First-principles data

At the HSE06 level, MgZn2O3 [P3m1] (P3m1 order with 17% unlike pairs) shows a calculated smallest direct gap of 2.829 eV. When MgZn2O3 (alloy, P63mc) is measured, the band gap is 3.99 eV (film, optical transmission).
At the SevenNet-0 (machine-learned potential) level, GaAlCu<sub>2</sub>S<sub>4</sub> [P-3m1] shows a volume of 19.4 Å³ per atom.
According to SCAN, a two-dimensional structure of SnS<sub>2</sub> (tin disulfide) has an ionization energy of 7.13 eV.
At the LDA level, TiZrSi<sub>4</sub> [Pmmn] ((010) biaxial strain, ε = +2%) shows a volume of 15.3 Å³ per atom.
According to HSE06@PBE, Zn<sub>3</sub>CdO<sub>4</sub> [Cm] (+2.25% biaxial strain in (001), no Poisson relaxation) has a calculated smallest direct gap of 1.803 eV. When Zn3CdO4 (alloy, P63mc) is measured, the band gap is 2.46 eV (film, near-band-edge luminescence).
According to PBE, Y<sub>2</sub>PTe<sub>2</sub>S [P-3m1] has a volume of 24.6 Å³ per atom.
According to r2SCAN, W (tungsten) [Im-3m] has a density of states within about 0.2 eV of the Fermi level of 0.387 states/eV per atom, a mean Fermi velocity of 8.442 10⁵ m/s, a shear modulus (Hill average) of 161.5 GPa, a Young's modulus (Hill average) of 414.8 GPa, an elastic constant C11 of 555.4 GPa and an elastic constant C12 of 202.8 GPa. Measurements on W (Im-3m) find a shear modulus of 153 GPa (bcc), a Young's modulus of 411 GPa (isotropic), a C11 of 521 GPa (single crystal) and a C12 of 204.6 GPa (single crystal, 298 K, ultrasonic pulse superposition).
At the PW91 level, FeIrNi2 [Pmm2] (at 3 GPa) shows a density of states within about 0.2 eV of the Fermi level of 1.273 states/eV per atom, a spin polarisation near the Fermi level of -6.70 % and a largest spin moment on one atom of 2.743 μB.